Pd (Fm-3m) by MS2 -> average volume per atom 14.6 Å³ per atom; vs expt.: volume 14.75 Å³/atom (diffraction)
KZnCO3F (P-6m2) by r2SCAN -> average volume per atom 12.5 Å³ per atom; vs expt.: KZnCO3F (P-6c2): volume 13.02 Å³/atom (293 K, diffraction)